Q: What does DFT-r2SCAN give for Ti5Cu4Pt (space group P4/mmm, no. 123)?
A: The net moment is 0.42 μB/atom.

Q: What does DFT-PBEsol give for Fe2InSi (space group P4/mmm, no. 123)?
A: The net moment is 0.35 μB/atom.

Experimentally, unstrained Ni (Fm-3m) has a saturation moment per atom of 0.606 μB (at absolute zero).
Task: estimate the LAK result for hcp Ni (space group P63/mmc) (+0.75% shear strain between [0001] and [1-100]).
Answer: net moment 0.74 μB/atom

Task: estimate the MVS result for NbCu7 (space group Fm-3m, no. 225).
Answer: net moment 0.25 μB/atom

Q: What does MS1 give for MoCoPt2 (space group P4/mmm, no. 123)?
A: The net moment is 0.66 μB/atom.

Q: What does TM give for TiCoCu (space group I4mm) (at 2.5 GPa)?
A: The net moment is 0.20 μB/atom.

Q: What does DFT-r2SCAN give for Ba4TiRuO8 (space group Cmmm, no. 65) (uniaxially strained by -1% along [010])?
A: The net moment is 0.14 μB/atom.

Task: estimate the r2SCAN+rVV10 result for ZrV3Se8 (space group R-3m).
Answer: net moment 0.29 μB/atom

In the lab, TiFeCoSi (F-43m) shows a saturation moment per atom of 0.3108 μB (magnetometry).
Q: What does DFT-PBEsol give for TiFeCoSi (space group P4_222, no. 93)?
A: The net moment is 0.21 μB/atom.

Task: estimate the TM result for FeCo9Pt2 (space group P3m1, no. 156) ((11-20) in-plane biaxial strain of +1%).
Answer: net moment 1.57 μB/atom

Q: What does DFT-r2SCAN give for IrCr2SbO8 (space group Cmmm) (+0.75% uniaxial strain along [001]) (remark: doubtful)?
A: The net moment is 0.33 μB/atom.

Q: What does DFT (LDA) give for antiperovskite FeCo3N?
A: The net moment is 1.41 μB/atom.

Q: What does rSCAN give for RuAg3Co2 (space group P3m1)?
A: The net moment is 0.87 μB/atom.

Q: What does MS2 give for rutile VO2 (space group P42/mnm)?
A: The net moment is 0.33 μB/atom.

Q: What does r2SCAN+rVV10 give for Ca2MnSbO6 (space group C2/m, no. 12) (under +3.6% shear between [001] and [010]) (remark: not the ground state)?
A: The net moment is 0.40 μB/atom.

In experiments on TiAlCo2 (Heusler), the saturation moment per atom is 0.185 μB.
Task: estimate the DFT-r2SCAN result for TiAlCo2 (space group P4/mmm, no. 123).
Answer: net moment 0.25 μB/atom

Task: estimate the DFT-r2SCAN result for RuFeCoGa (space group P-42m).
Answer: net moment 1.18 μB/atom

Q: What does DFT-HSE06 give for Sc4WMn5 (space group P4/mmm) (spins ferromagnetic)?
A: The net moment is 1.01 μB/atom.

Task: estimate the r2SCAN+rVV10 result for Fe2Cr3O12 (space group P2_1/c, no. 14) (remark: not the ground state).
Answer: net moment 0.59 μB/atom

Q: What does DFT-PBEsol give for L12 NiPt3 (space group Pm-3m) (remark: doubtful)?
A: The net moment is 0.31 μB/atom.

Task: estimate the MS-PBEl result for Co4Fe3Ni (space group P-4m2).
Answer: net moment 1.94 μB/atom

Task: estimate the HISS result for CoNi5In2 (space group I4/mmm, no. 139) (remark: doubtful: the cell isn't fully relaxed).
Answer: net moment 0.81 μB/atom

Q: What does PBEsol+U+SOC give for Rb2MoOCl5 (space group I4mm, no. 107) ((110) in-plane biaxial strain of +2%)?
A: The net moment is 0.11 μB/atom.

Q: What does DFT-PBEsol give for Co3Pd2 (space group P4/mmm) (on the lattice of Co3Ni2)?
A: The net moment is 1.13 μB/atom.